First-principles data

## Al1 Cd3 In1 S6 [R3m]
HSE06+D3(BJ) results
theoretical smallest direct gap: 0.519 eV
hole mass (harmonic mean over directions): 0.428 m_e

## Cd2ZnSe3 [P3m1], on the lattice of Cd2ZnS3
HISS+SOC results
theoretical smallest direct gap: 2.183 eV
experiment: unstrained Cd2ZnSe3 (alloy, P63mc): band gap 1.99 eV (295 K, photoluminescence)

## cubic perovskite LiTaO3
PBEsol0 results
theoretical smallest direct gap: 5.234 eV
experiment: LiTaO3 (R3c): smallest direct gap 4.9 eV (298 K)

## wurtzite BP [P6_3mc]
GW (G0W0 from r2SCAN) results
theoretical smallest direct gap: 3.745 eV
experiment: BP (F-43m): smallest direct gap 4.25 eV (film, photo- and electroreflectance)

## Al1 B1 P2 [P-4m2], at a pressure of 12 GPa
HSE06 results
theoretical smallest direct gap: 1.349 eV

## Al1 Bi1 Se3 [R3m]
r2SCAN+D3(BJ) results
theoretical smallest direct gap: 1.253 eV

## As1 Ga2 In2 P2 Sb1 [P2]
HSEsol results
theoretical smallest direct gap: 0.514 eV

## S1 Se2 Zn3 [Imm2]
r2SCAN+SOC results
theoretical smallest direct gap: 1.985 eV